Calculated properties

cubic CsGeBr<sub>3</sub> (space group Pm-3m, No. 221) by r2SCAN meta-GGA => calculated band gap 0.7 eV
ordered GaSe<sub>0.25</sub>S<sub>0.75</sub>, atomically thin sheet, uniaxial strain of -1.6% in the sheet plane, transverse to the shortest primitive vector by HSE06@PBE => calculated band gap 3.2 eV
wurtzite GaP (space group P63mc), -1% biaxial strain in the (0001) plane by AM05 => calculated band gap 1.4 eV [experimental value: GaP (P63mc): band gap 2.19 eV (nanostructure, film, 10 K, photoluminescence excitation)]
CaCN<sub>2</sub> (space group R-3m, No. 166), strained +4.5% in shear between [0001] and [1-100] by GW (G0W0@PBE) => calculated band gap 5.4 eV
SiO<sub>2</sub> (space group C222<sub>1</sub>, No. 20) by HSE06@PBE => calculated band gap 7.5 eV [experimental value: SiO2 (amorphous): band gap 8.8 eV (photoconductivity threshold taken as the gap)]
NaCl-type AgCl by HSE06@PBE => calculated band gap 2.3 eV [experimental value: band gap 3.2 eV (indirect)]
CuRh<sub>2</sub>Se<sub>4</sub> (space group Fd-3m, No. 227) by DFT (PBEsol) => calculated band gap 0.0 eV [experimental value: band gap 0 eV (spinel, a metal, no gap)]
TlSbO<sub>3</sub> (space group R-3, No. 148) by DFT-LDA => calculated band gap 2.4 eV
Ga<sub>2</sub>AlAs<sub>3</sub> (space group Cm, No. 8) by r2SCAN meta-GGA => calculated band gap 1.0 eV
half-Heusler ZrPtGe (space group F-43m, No. 216), with the lattice vectors of TiPtGe by DFT (PBEsol) => calculated band gap 1.4 eV
TiSn<sub>2</sub>SSe<sub>5</sub> (space group P3m1, No. 156), +1.5% uniaxial strain parallel to [11-20] by HSE03 => calculated band gap 0.6 eV
Sn (space group Imma), -1.5% biaxial strain in the (001) plane by DFT (PBE) => calculated band gap 0.0 eV [experimental value: unstrained Sn (α, Fd-3m): band gap 0.0 eV (0 K)]
spinel ZnAl<sub>2</sub>S<sub>4</sub> by WC => calculated band gap 2.4 eV [experimental value: band gap 3.5 eV (single crystal, 300 K, optical absorption edge)]
ZrSSe, atomically thin sheet, with the lattice vectors of PtSSe by DFT (PBE) => calculated band gap 0.4 eV
ordered SrHf<sub>0.5</sub>Zr<sub>0.5</sub>O<sub>3</sub> (space group P4/mmm, No. 123) by HSE06@PBE => calculated band gap 5.3 eV
MnFe<sub>2</sub>PtNi<sub>8</sub> (space group Pmmm, No. 47) by DFT (PBE) => calculated band gap 0.0 eV
YGaAlN<sub>3</sub> (space group Imm2, No. 44), +2.4% (001) biaxial strain by DFT-LDA => calculated band gap 1.4 eV
ordered Cd<sub>0.2</sub>Zn<sub>0.8</sub>S (space group R3m, No. 160), +2.25% [0001] uniaxial strain, lateral dimensions fixed by PBE+D3(BJ) => calculated band gap 1.5 eV [experimental value: Cd0.2Zn0.8S (alloy, F-43m): band gap 3.25 eV (film, 190 nm, optical absorption)]
Cs3RbF4 (space group Cmmm) by AM05 => calculated band gap 5.3 eV
RhAl<sub>2</sub> (space group P4/mmm, No. 123) by MS2 => calculated band gap 0.0 eV
WMoTe4 (space group P-6m2) by HSE06@PBE => calculated band gap 1.1 eV
NaBeAs (space group P6<sub>3</sub>/mmc, No. 194), initially P63/mmc by mBJ => calculated band gap 2.3 eV
ordered PbS<sub>0.5</sub>Se<sub>0.5</sub> (space group R-3m, No. 166), +4.5% (0001) biaxial strain by HSE06 hybrid DFT => calculated band gap 0.3 eV [experimental value: unstrained PbS0.5Se0.5 (alloy, Fm-3m): band gap 0.33 eV (300 K)]
stannite Cu<sub>2</sub>CdSnS<sub>4</sub> (space group I-42m, No. 121), with the lattice vectors of Cu<sub>2</sub>ZnSnS<sub>4</sub> by HSE06 hybrid DFT => calculated band gap 1.1 eV [experimental value: unstrained Cu2CdSnS4 (I-42m): band gap 1.38 eV]
Sr2ZrTiO6 (space group Pmm2) by HSE06 hybrid DFT => calculated band gap 3.9 eV
ordered Ga<sub>0.5</sub>Al<sub>0.5</sub>N (space group P3m1, No. 156), P3m1 chemical order, 25% hetero-pairs by RPBE+D3 => calculated band gap 2.7 eV
ordered Cd<sub>2</sub>Ge<sub>0.5</sub>Si<sub>0.5</sub>O<sub>4</sub> (space group I-4, No. 82), with the lattice vectors of Zn<sub>4</sub>GeSiO<sub>8</sub> by DFT (PBE) => calculated band gap 1.3 eV
ordered Ga<sub>0.5</sub>Al<sub>0.5</sub>As (space group P2/m, No. 10), with the lattice vectors of GaAlP<sub>2</sub> by DFT (PBE) => calculated band gap 0.0 eV
RbLi4La (space group P6/mmm), -1% uniaxial strain along [0001] by DFT (PBE) => calculated band gap 0.0 eV
GeSi<sub>2</sub>N<sub>4</sub> (space group Pm, No. 6), +1.5% (001) biaxial strain by HSE06@PBE => calculated band gap 5.0 eV
Ba<sub>3</sub>ZrTi<sub>2</sub>O<sub>9</sub> (space group P4/mmm, No. 123), -1.5% (100) biaxial strain by HSE03 => calculated band gap 3.0 eV
ordered InGa<sub>0.5</sub>Al<sub>0.5</sub>O<sub>3</sub> (space group R3, No. 146), +1% (0001) biaxial strain by HSE06@PBE => calculated band gap 3.7 eV